DFT results

Task: estimate the HISS+SOC result for ZnIn₂SnSb₄ [I4̄2m, tetragonal].
Answer: calculated band gap 0.33 eV

Q: What does DFT-r2SCAN give for HfZrPd4 [F-43m]?
A: The E_f is -0.49 eV per atom.

Task: estimate the DFT-HSE06 result for chalcopyrite ZnSiP2 [I-42d] (-3% uniaxial strain along [110]).
Answer: calculated band gap 1.99 eV
As measured, unstrained ZnSiP2 (chalcopyrite, I-42d) has a band gap of 2.07 eV.

Task: estimate the DFT-HSE06 result for Ga₃Al₂P₂Sb₃ [R3m, rhombohedral] ((0001) plane strained biaxially by +1%).
Answer: lowest optical-branch frequency at the BZ center (negative for an imaginary mode) 39.01 cm-1

Q: What does DFT-r2SCAN give for Hf₂Zr₃VN₆ [P6̄2m, hexagonal]?
A: The calculated band gap is 0.00 eV.

Q: What does DFT (LDA) give for cubic double perovskite Sr₂AlNbO₆ (uniaxial strain ∥ [111]: +4.5%)?
A: The calculated band gap is 2.79 eV.

Task: estimate the MS0 result for ordered Ta₀.₅Nb₀.₅N [P6̄, hexagonal].
Answer: E_f -1.17 eV per atom

Q: What does PET-MAD-S 1.6 (machine-learned potential) give for SrGeTe₂ [R3̄m, rhombohedral]?
A: The mean atomic volume is 32.3 Å^3/atom.

Q: What does TASK give for cubic CdTe (uniaxial strain ∥ [001]: +3%)?
A: The calculated smallest direct gap is 1.831 eV.
In the lab, unstrained CdTe (cubic, F-43m) shows a band gap of 1.45 eV.

Task: estimate the WC result for rock-salt ZnS (remark: without LO-TO splitting).
Answer: highest-frequency Γ mode without LO–TO splitting 111 cm-1
In experiments on ZnS (F-43m), the highest zone-centre phonon is 277.5 cm⁻¹ (16 K, Raman scattering).

Q: What does DFT-PBEsol give for Ti4FeS4 [I4/m]?
A: The mean density of states in a window of roughly ±0.4 eV centred on E_F is 0.525 states/eV per atom, the electron spin polarization in an energy window around E_F is 1.82 %, the modulus of rigidity (Hill average) is 66.90 GPa, the E_Hill is 168.5 GPa, the C11 is 184.3 GPa and the C12 is 94.31 GPa.

Task: estimate the DFT-r2SCAN result for CuGeF₆ [P1̄, triclinic] ((001) plane strained biaxially by -1.5%).
Answer: mean atomic volume 11.4 Å^3/atom